When the (100) surface of In2TiO3 (Pnma) (17.9 Å film) is calculated with hybrid DFT (HSE06), the calculated lowest direct band-gap energy E_dir is 1.712 eV.

We ran vdW-DF-cx on Pt substituting for Ir in La3IrO7 (Cmcm) (1 in 4) and found that its D(E) averaged from about 0.4 eV below to about 0.4 eV above E_F is 0.347 states/eV per atom, its spin polarization ratio near the Fermi energy is -25.73 %, its total magnetization of the cell is 6.455 μ_B and its highest spin magnetic moment among all atomic sites is 1.071 μ_B.

When a neutral Se vacancy (site 2 of 2) in Ge5S2Se2Te (Cm) (30-atom cell) is calculated with HSE12s (remark: doubtful: the cells may differ in a second way, such as a distortion that only some of them made, so their differences needn't come from the stated change), the calculated largest gap near E_F is 0.355 eV and the calculated ε(lowest unoccupied) − ε(highest occupied) is 0.355 eV.

When a neutral vacancy on the selenium sublattice (V_{Se}) (site 1 of 5) in TaPt2SSe5 (Cm) (vs. pure elements, 36 atoms/cell) is calculated with HSE06+D3(BJ) (remark: doubtful: it includes the strain energy of another functional's geometry), the formation energy E_f is 0.26 eV.

We ran r2SCAN+SOC on Ag7Cu3 (Amm2) (remark: doubtful: it includes the strain energy of another functional's geometry) and found that its ΔH_f is 0.07 eV/atom.

We ran hybrid DFT (HSE06) on SrCoZnP (P4/nmm) and found that its D(E) averaged from about 0.2 eV below to about 0.2 eV above E_F is 0.371 states/eV per atom, its spin polarization ratio near the Fermi energy is 20.81 % and its highest spin magnetic moment among all atomic sites is 0.654 μ_B.

We ran LAK on a SrGaSiH(11-20) slab (P3m1) (t_film = 8.3 Å) and found that its VBM depth below vacuum is 4.08 eV.

We ran GW (G0W0 from HSE06) on ordered Sn0.5Si0.25Ge0.25N (Cm) and found that its calculated bandgap energy is 1.47 eV.

We ran DFT (r2SCAN) on a neutral vacancy on the arsenic sublattice (V_{As}) in gasparite-(La) (lanthanum orthoarsenate) (24-atom simulation cell) and found that its total magnetization of the cell is 1 μ_B and its highest spin magnetic moment among all atomic sites is 0.318 μ_B.

We ran DFT (r2SCAN) on a Sr2Ag3In6(10-10) slab (P-62m) (t_film = 21.9 Å) and found that its average nearest-neighbour interatomic distance is 2.880 Å, its slab thickness d between the centres of the outermost atoms is 19.68 Å and its smallest interatomic separation is 2.660 Å.

When the (10-10) surface of Zr3O (R-3c) (8.1 Å film) is calculated with DFT (PBEsol), the γ_surf is 2.02 J/m^2.

When Sn3Ge2Si (I-4m2) is calculated with DFT (PBEsol), the average volume per atom is 28.0 Å^3/atom.

We ran DFT (LDA) on RhNi3Si2 (Pmc21) and found that its D(E) averaged from about 0.4 eV below to about 0.4 eV above E_F is 0.324 states/eV per atom.

When a TiVO4(1 1 0) slab (C2221) (t_film = 9.2 Å) is calculated with DFT (r2SCAN) (remark: doubtful: the cells may differ in a second way, such as a distortion that only some of them made, so their differences needn't come from the stated change), the VBM depth below vacuum is 5.25 eV.

We ran r2SCAN+D3(BJ)-ATM on a Ti3Mo5(0 1 0) slab (C2/m) (t_film = 6.7 Å) and found that its D(E) averaged from about 0.2 eV below to about 0.2 eV above E_F is 1.163 states/eV per atom.

We ran DFT (r2SCAN) on a CsClF6(11-20) slab (R-3m) (t_film = 11.4 Å) and found that its CBM depth below vacuum is 4.81 eV.

When In3La2YGa3 (Amm2) is calculated with WC (remark: doubtful: it includes the strain energy of another functional's geometry), the ΔH_mix relative to InYGa (P-62m) and InLaGa (P-62m) is 2.860 meV atom⁻¹.

When an ordered LaIn0.5Ga0.5(1 1 0) slab (Fm-3m) (t_film = 13.5 Å) is calculated with rev-vdW-DF2, the D(E) averaged from about 0.2 eV below to about 0.2 eV above E_F is 0.826 states/eV per atom.

We ran hybrid DFT (HSE06) on a Pd4Cu3Ga2(10-10) slab (P-3m1) (t_film = 7.2 Å) and found that its work function φ is 4.36 eV.

We ran r2SCAN-L on Si2C (I41/amd) and found that its D(E) averaged from about 0.2 eV below to about 0.2 eV above E_F is 0.119 states/eV per atom.

We ran hybrid DFT (HSE06) on a CrMoCN(11-20) slab (P-3m1) (t_film = 4.1 Å) and found that its D(E) averaged from about 0.2 eV below to about 0.2 eV above E_F is 0.410 states/eV per atom.

When Cs2VOF5 (I4mm) is calculated with N12-SX, the calculated lowest direct band-gap energy E_dir is 4.817 eV.

We ran MACE-MPA-0 (machine-learned potential) on an Ir3Rh(1 0 0) slab (I4/mmm) (t_film = 5.7 Å) and found that its γ_surf is 2.76 J/m^2.

When Pd4Ag (C2/m) is calculated with r2SCAN+D3(BJ), the D(E) averaged from about 0.4 eV below to about 0.4 eV above E_F is 1.366 states/eV per atom.

We ran DFT (r2SCAN) on Sc4IrNiCu2 (R-3m) and found that its D(E) averaged from about 0.4 eV below to about 0.4 eV above E_F is 0.628 states/eV per atom.

When Mn2Au3Al (P4mm) is calculated with DFT (PBEsol), the average volume per atom is 15.7 Å^3/atom.

When a vanadium atom occupying a tantalum lattice site (site 2 of 2) in 4Hb-tantalum(IV) selenide (P63/mmc) (with 6.25% vanadium) is calculated with r2SCAN+D3(BJ)-ATM, the D(E) averaged from about 0.4 eV below to about 0.4 eV above E_F is 0.419 states/eV per atom, the spin polarization ratio near the Fermi energy is -5.42 % and the highest spin magnetic moment among all atomic sites is 1.749 μ_B.

When karrooite (magnesium dititanate) (Cmcm) is calculated with DFT (r2SCAN), the average volume per atom is 11.4 Å^3/atom. When it is measured, the volume is 11.37 Å³/atom (diffraction).

When a gallium atom occupying a germanium lattice site (Ga_{Ge}) in ZrPtGe (P63mc) (site fraction 1/12) is calculated with hybrid DFT (HSE06), the D(E) averaged from about 0.4 eV below to about 0.4 eV above E_F is 0.093 states/eV per atom.

We ran PET-MAD-S 1.6 (machine-learned potential) on Pd2Au8Al (C2/m) and found that its bulk modulus B_0 is 123 GPa.

We ran HISS on a Zr3RhGa5(10-10) slab (P-62m) (t_film = 17.2 Å) and found that its calculated bandgap energy is 0.00 eV.

When ScZrSi (P4/nmm) is calculated with hybrid DFT (HSE06), the calculated bandgap energy is 0.00 eV.